Simulation summary

1. wurtzite GaN with Y on 16.7% of the cation sites, (0001) film at +3% biaxial strain, one quasi-random Ga40Y8N48 cell: DFT (LDA) (remark: not checked against measurements) cell parameter a 3.355 Å, unit-cell parameter c 5.076 Å
2. wurtzite GaN co-doped with Sr (16.7% of cation sites) and Ge (16.7% of cation sites), fully relaxed, single Ga32Sr8Ge8N48 SQS: DFT (PBEsol) (remark: not checked against measurements) cell parameter a 3.301 Å, unit-cell parameter c 5.341 Å
3. polar orthorhombic Hf0.5Zr0.5O2 (space group 29) with cation-site Sc at 6.25% and compensating O vacancies on 1.56% of the O sublattice, film orientation (001), -2% biaxial strain, Hf15Zr15Sc2O63 simulation cell, one quasi-random structure: r2SCAN+rVV10 (remark: not checked against measurements) cell parameter a 5.136 Å, lattice parameter b 4.939 Å, unit-cell parameter c 5.142 Å
4. anatase TiO2:In (2 In replacing Ti, 1 O vacancy, 8-formula-unit cell), most stable configuration found, fully relaxed cell, P1 symmetry, ideal anatase axes with a ≤ b: r2SCAN+rVV10 (remark: not checked against measurements; the anatase cell is probably only metastable; the anatase cell is partly reconstructed) lattice parameter along the a axis 3.401 Å, b 3.667 Å, c-axis length 10.900 Å, V_cell/Z 32.80 Å^3, largest departure of a unit-cell angle from 90° 13.9 degrees
5. superlattice of alternating rutile TiO2 and SiO2 layers in the (100) orientation, layer thicknesses of 5 and 1 cation planes, stress-free P2/m structure, axes labeled as in ideal rutile: r2SCAN+rVV10 (remark: not checked against measurements) lattice parameter along the a axis 4.544 Å, b 4.504 Å, c-axis length 2.904 Å, V_cell/Z 29.71 Å^3, largest departure of a unit-cell angle from 90° 0.4 degrees
6. planar-constrained hexagonal h-AlN with 41.7% of the cations replaced by Sc, wz (0001) in-plane lattice, ε_∥ = -2%, 1 SQS, Al28Sc20N48: DFT (LDA) (remark: not checked against measurements) cell parameter a 3.236 Å, unit-cell parameter c 4.473 Å
7. TiO2 in the rutile structure with Ga on 2 of the Ti sites and 1 O site left vacant in 24 formula units, lowest arrangement found, stress-free, space group Amm2, the ideal rutile cell's axes a ≤ b: r2SCAN+rVV10 (remark: not checked against measurements) lattice parameter along the a axis 4.582 Å, b 4.582 Å, c-axis length 2.956 Å, V_cell/Z 31.02 Å^3, largest departure of a unit-cell angle from 90° 0.6 degrees
8. rutile TiO2 with 7 Sn for Ti in 8 formula units, one quasi-random cell, stress-free, space group Immm, the ideal rutile cell's axes a ≤ b: DFT (PBEsol) (remark: not checked against measurements) lattice parameter along the a axis 4.748 Å, b 4.748 Å, c-axis length 3.181 Å, V_cell/Z 35.85 Å^3, largest departure of a unit-cell angle from 90° 0.1 degrees
9. Mg3Ru2 [P4132]: DFT (r2SCAN) unit-cell edge length a 6.911 Å [measured: a = 6.929 Å (diffraction)]
10. CaZrO3 with the perovskite structure, Pnma phase, (110) film biaxially strained by -2%, pseudocubic setting with a ≤ b: DFT (PBEsol) (remark: not checked against measurements) lattice parameter along the a axis 4.002 Å, b 4.002 Å, c-axis length 3.911 Å, V_cell/Z 62.57 Å^3, average bond angle at the anions bridging octahedra 144.3 degrees, largest departure of a unit-cell angle from 90° 2.6 degrees
11. NaCl-type AlN with zinc substituting for 12.5% of the cations and charge-balancing vacancies at 4.17% of the nitrogen positions, fully relaxed, single Al42Zn6N46 SQS: r2SCAN+rVV10 (remark: not checked against measurements) cell parameter a 4.076 Å
12. B2 LuMg [Pm-3m]: DFT (PBEsol) unit-cell edge length a 3.678 Å [measured: a = 3.727 Å (CsCl type, 298 K)]
13. anatase-type TiO2 with Sn occupying 3 of the Ti sites in 8 formula units, one SQS realization, zero-stress geometry, s.g. P2, axes in the parent anatase setting with a ≤ b: r2SCAN+rVV10 (remark: not checked against measurements) lattice parameter along the a axis 3.839 Å, b 3.839 Å, c-axis length 9.948 Å, V_cell/Z 36.65 Å^3
14. zb-GaN:Zn,Hf with Zn on 25% and Hf on 25% of cation sites, fully relaxed, single Ga24Zn12Hf12N48 SQS: r2SCAN+rVV10 (remark: not checked against measurements) cell parameter a 4.622 Å
15. polar orthorhombic (Pca2_1) Hf0.5Zr0.5O2, Gd on 6.25% of cation sites, Ga on 6.25% of cation sites, compensating O vacancies on 3.12% of O sites, fully relaxed, single Hf14Zr14Gd2Ga2O62 SQS: hybrid DFT (HSE06) (remark: not checked against measurements) cell parameter a 5.253 Å, lattice parameter b 5.073 Å, unit-cell parameter c 5.088 Å
16. superlattice of alternating rutile TiO2 and HfO2 layers in the (100) orientation, alternating 3 and 1 cation layers, zero stress, space group P2, axes of the ideal rutile cell: DFT (PBEsol) (remark: not checked against measurements) lattice parameter along the a axis 4.650 Å, b 4.646 Å, c-axis length 3.037 Å, V_cell/Z 32.81 Å^3, largest departure of a unit-cell angle from 90° 0.3 degrees
17. polar orthorhombic Hf0.5Zr0.5O2 (space group 29) with cation-site Ga at 6.25% and compensating O vacancies on 1.56% of the O sublattice, film orientation (001), 0% biaxial strain, Hf15Zr15Ga2O63 simulation cell, one quasi-random structure: r2SCAN+rVV10 (remark: not checked against measurements) cell parameter a 5.243 Å, lattice parameter b 5.027 Å, unit-cell parameter c 5.060 Å
18. rock salt Al0.67Sc0.33N with Zn on 6.25% of the cation sites and compensating vacancies on 2.08% of the N sites, stress-free, one quasi-random Al29Sc16Zn3N47 cell: DFT (PBEsol) (remark: not checked against measurements) cell parameter a 4.229 Å
19. zinc blende Al0.67Sc0.33N with La on 4.17% of the cation sites, stress-free, one quasi-random Al30Sc16La2N48 cell: DFT (LDA) (remark: not checked against measurements) cell parameter a 4.542 Å
20. Te-doped polar orthorhombic ZrO2 (Pca2₁) with Te on 3.12% of cation sites, fully relaxed, single Zr31TeO64 SQS: DFT (PBEsol) (remark: not checked against measurements) cell parameter a 5.267 Å, lattice parameter b 5.058 Å, unit-cell parameter c 5.076 Å
21. wurtzite Al0.75Sc0.25N co-doped with Mg (2.08% of cation sites) and Hf (2.08% of cation sites), fully relaxed, single Al34Sc12HfMgN48 SQS: hybrid DFT (HSE06) (remark: not checked against measurements) cell parameter a 3.237 Å, unit-cell parameter c 5.007 Å
22. polar orthorhombic ZrO2 (space group 29) with cation-site Cr at 18.8% and compensating O vacancies on 4.69% of the O sublattice, fully relaxed, single Zr26Cr6O61 SQS: r2SCAN+rVV10 (remark: not checked against measurements; the polar phase is strongly distorted) cell parameter a 5.202 Å, lattice parameter b 5.036 Å, unit-cell parameter c 5.059 Å
23. B-substituted wurtzite AlN (8.33% cation-site substitution), film orientation (0001), 0% biaxial strain, Al44B4N48 simulation cell, one quasi-random structure: DFT (r2SCAN) (remark: not checked against measurements) cell parameter a 3.065 Å, unit-cell parameter c 4.913 Å
24. w-Al0.796Sc0.204N with a 180° domain wall on (21-30), IDB* inversion domain boundary, kinks every 2½ unit cells, wall step by motion of these kinks, one realization of random disorder on 216 sites: r2SCAN+rVV10 a (single domain) 3.195 Å, lattice parameter c of a single domain 5.014 Å
25. Ge-doped polar orthorhombic Hf0.5Zr0.5O2 (Pca2₁) with Ge on 18.8% of cation sites, fully relaxed, single Hf13Zr13Ge6O64 SQS: DFT (PBEsol) (remark: not checked against measurements; the polar phase is strongly distorted) cell parameter a 5.339 Å, lattice parameter b 4.953 Å, unit-cell parameter c 5.029 Å
26. the 180° domain wall on (11-20) in wurtzite Zn0.500Mg0.500O, the armchair inversion boundary, one random arrangement of 240 sites: r2SCAN+rVV10 a (single domain) 3.247 Å, lattice parameter c of a single domain 5.133 Å
27. LuRu [#221]: DFT (PBEsol) unit-cell edge length a 3.286 Å [measured: a = 3.329 Å (diffraction)]
28. cubic silicon diphosphide: DFT (r2SCAN) unit-cell edge length a 5.726 Å [measured: a = 5.705 Å (pyrite)]
29. polar orthorhombic Hf0.5Zr0.5O2 (space group 29) with cation-site Sr at 3.12% and compensating O vacancies on 1.56% of the O sublattice, film orientation (111), 0% biaxial strain, Zr16Hf15SrO63 simulation cell, one quasi-random structure: DFT (LDA) (remark: not checked against measurements) cell parameter a 5.206 Å, lattice parameter b 5.006 Å, unit-cell parameter c 5.037 Å
30. (Zn, Ti) co-doped layered hexagonal GaN with 4.17% Zn and 4.17% Ti on the cation sites, layers held flat, fully relaxed, single Ga44Zn2Ti2N48 SQS: r2SCAN+rVV10 (remark: not checked against measurements) cell parameter a 3.310 Å, unit-cell parameter c 4.691 Å
31. rocksalt-structured AlN with 4.17% of its cation sites taken by Zn and 4.17% by Hf, fully relaxed, single Al44Zn2Hf2N48 SQS: DFT (PBEsol) (remark: not checked against measurements) cell parameter a 4.088 Å
32. Ce-doped polar orthorhombic HfO2 (Pca2₁) with Ce on 25% of cation sites, fully relaxed, single Hf24Ce8O64 SQS: DFT (PBEsol) cell parameter a 5.294 Å, lattice parameter b 5.134 Å, unit-cell parameter c 5.158 Å